1. Os2VAl in Fm-3m, cubic: r2SCAN meta-GGA bulk elastic modulus 292 GPa
2. Ba5Sb4Te3 in I4/mmm: r2SCAN+rVV10 calculated Eg 0.0 eV
3. PdCu2Be6 in I41/amd, tetragonal, pH: 1: a Pourbaix diagram (r2SCAN+rVV10, with tabulated energies of ions and oxides) aqueous decomposition free energy ΔG_pbx at 0.6 V and pH 1 3.49 eV/atom, proportion of atoms other than O and H forming aqueous or gaseous species at 0.6 V and pH 1 89 %, Pilling–Bedworth ratio for the O-containing solids formed at pH 1 and 0.6 V 0.0
4. Cs2Zr9Ru12Al5Sn2 in P-4m2, tetragonal: DFT (PBEsol) heat of formation -0.5 eV/atom
5. (11-20)-oriented Sc5Zr2Ta3Os10 surface in R3m, rhombohedral: r2SCAN meta-GGA E_vac − EF 4.4 eV
6. Zr2Cd3 in I4/mmm, tetragonal: r2SCAN meta-GGA bulk elastic modulus 85 GPa
7. dizirconium carbide in P-3m1, trigonal, isolated O solute atom: r2SCAN meta-GGA enthalpy of solution of O substituting for C -5.73 eV, solution energy of O on the C site at saturation 0.40 eV, misfit volume of substitutional oxygen on the carbon sublattice -3.0 Å3
8. PbSn3O8 in P2, monoclinic: r2SCAN meta-GGA V/N 12 Å³ per atom